Simulation summary

With PET-OMat-S (machine-learned potential), we obtain for Sc5HfMn4 in P4/mmm, tetragonal (remark: doubtful: it relaxed to a cell whose proportions differ from the given one's by over 8%) a formation energy per atom of 0.1 eV per atom.

Calculations on AgCu4CoSn2 in Pmm2, orthorhombic with DFT-PBEsol yield an atomic volume of 14 Å3/atom.

Calculations on Zr2Ti2Ag in Cmmm with PET-OMat-S (machine-learned potential) yield a Hill shear modulus of 35.88 GPa, a Young's modulus (Voigt–Reuss–Hill average) of 95.07 GPa, an isotropic Poisson ratio (VRH) of 0.325, a polycrystalline P-wave velocity of 4.614 km s⁻¹, a speed of sound (shear waves, polycrystal) of 2.350 km s⁻¹ and a Debye temperature (elastic) of 290.1 K.

Calculations on Cd2CoPtN in P4/mmm with HSEsol yield a K0 of 147 GPa.

Calculations on MgCd5Te6 in C222 with DFT-PBEsol yield an electron effective mass m* of 0.08 m0.

Calculations on KCuC2 in P4/mmm, tetragonal with DFT-PBEsol yield an electron effective mass m* of 0.53 m0.

With MS1, we obtain for Rb3TaTe4 in I-43m, cubic an electron effective mass m* of 0.86 m0.

Calculations on Ti2Ir3CuSi4 in P-4m2, tetragonal with optB86b-vdW yield an atomic volume of 15 Å3/atom.

Calculations on Fe3CoPtNi5 in Pm, monoclinic with PET-OMat-S (machine-learned potential) yield a formation energy per atom of -0.1 eV per atom.

With DFT-r2SCAN, we obtain for Si5Ge6C in Pm, monoclinic (external pressure of 6 GPa) a density of electronic states g(E) within roughly 0.4 eV on either side of the Fermi level of 0.053 states/eV per atom.

Calculations on PbTe in P6_3/mmc, hexagonal (under uniaxial strain of -2% in the [0001] direction) with DFT (LDA) yield an E_strained − E_unstrained of 1.956 meV per atom and a uniaxial stress σ (positive in tension) of -0.868 GPa.

Calculations on Ag2InGaGeO6 in C2, monoclinic with MACE-MPA-0 (machine-learned potential) yield a formation energy per atom of -1.4 eV per atom.

With DFT-r2SCAN, we obtain for Ba2SrHf3O9 in P4/mmm, tetragonal (external pressure of 6 GPa) an atomic volume of 14 Å3/atom.

With r2SCAN+rVV10, we obtain for C15Bi2O15W3 in P-1, triclinic (external pressure of 1 GPa) (remark: doubtful: two programs disagree under rVV10) a (V − V0)/V0 of -6.490 %.

With HSE12s+SOC, we obtain for C11H12FIN4O3 in P1 (at 2 GPa) a theoretical smallest direct gap of 3.866 eV.

Calculations on Ge6SnTe8 in R-3, rhombohedral ([11-20]–[0001] shear strain: +0.75%) with r2SCAN0 yield a theoretical electronic band gap of 0.9 eV.

Calculations on NbMoAlC in P-3m1, trigonal with DFT-PBEsol yield an atomic volume of 14 Å3/atom.

Calculations on Sr2Nb3O8 in C2/m, monoclinic with DFT-r2SCAN (remark: doubtful: a missing or small moment may come from starting with too little spin, or none) yield a density of electronic states g(E) within roughly 0.4 eV on either side of the Fermi level of 0.304 states/eV per atom.

Calculations on Mn5Al6 in Immm, orthorhombic with DFT-PBEsol yield a K0 of 127 GPa.

Calculations on Mn3Sn in Pm-3m, cubic with DFT-PBEsol (remark: not the ground state) yield a K0 of 123 GPa. Experiment gives Mn3Sn (hexagonal kagome, antiferromagnetic, P63/mmc) a bulk modulus of 64.5 GPa (single crystal, 300 K, resonant ultrasound spectroscopy).

Calculations on SrAuAs in P-6m2, hexagonal with TM yield a formation energy per atom of -0.9 eV per atom.

With WC, we obtain for CoPt2 in I4/mmm, tetragonal (lattice parameters set to CoCu2 values) a density of electronic states g(E) within roughly 0.2 eV on either side of the Fermi level of 0.872 states/eV per atom, a mean Fermi velocity ⟨vF⟩ of 4.905 10⁵ m/s, a spin polarization around the Fermi energy of -9.17 % and a max. atomic spin moment ms of 1.612 Bohr magnetons.

With r2SCAN+D3(BJ), we obtain for CBr2Se4 in Pna21 a theoretical smallest direct gap of 1.733 eV.

Calculations on PbGeBr4 in C2/m, monoclinic with r2SCAN+rVV10 yield a ρ of 5.158 g/cm³, a ⟨dNN⟩ of 2.859 angstrom, an a-axis lattice constant of 14.57 angstrom, a lattice parameter b of 4.164 angstrom, a c lattice constant of 7.318 angstrom and a β (conventional cell) of 119.6 degrees.

Calculations on V2Bi5O12 in C2/m (spins alternating (110) planes) with HLE17 yield a total magnetic moment per atom of 0.1 μB/atom.

Calculations on CsMg3ZnPAs2 in Pmm2, orthorhombic ((010) biaxial strain, ε∥ = -1.5%, ε⊥ = 0) with SCAN0 yield a theoretical electronic band gap of 2.5 eV.

With optB86b-vdW, we obtain for Pd2MnGa in Fm-3m, cubic (external pressure of 10 GPa) a density of electronic states g(E) within roughly 0.2 eV on either side of the Fermi level of 0.485 states/eV per atom, a mean Fermi velocity ⟨vF⟩ of 6.229 10⁵ m/s, a spin polarization around the Fermi energy of -22.32 % and a max. atomic spin moment ms of 3.659 Bohr magnetons.

With vdW-DF2, we obtain for NaAlSiSe4 in I-4 an atomic volume of 29 Å3/atom.

Calculations on GaBr2 in C2/m, monoclinic (external pressure of 6 GPa) with DFT-HSE06 yield an E_onset (α = 10 μm⁻¹) of 4.056 eV, a reflectance at 589 nm of 14.78 %, a 589 nm refractive index of 2.249, a 589 nm extinction coefficient of 0.000, a 193 nm refractive index of 2.255 and a 193 nm extinction coefficient of 1.080.

With DFT (LDA), we obtain for Ir2Cu3Al3 in P3m1, trigonal ((0001) biaxial strain, ε∥ = +1.5%, ε⊥ = 0) a density of electronic states g(E) within roughly 0.2 eV on either side of the Fermi level of 0.310 states/eV per atom.

With DFT-r2SCAN, we obtain for W5Se8 in C2/m, monoclinic (lattice parameters set to W5Te8 values) a ⟨dNN⟩ of 2.535 angstrom and a d_avg (Se site to first-shell neighbours) of 2.720 angstrom.

With MACE-MPA-0 (machine-learned potential), we obtain for Mn3Si in Pm-3n (remark: without LO-TO splitting) a highest Γ-point phonon frequency of 291 cm⁻¹.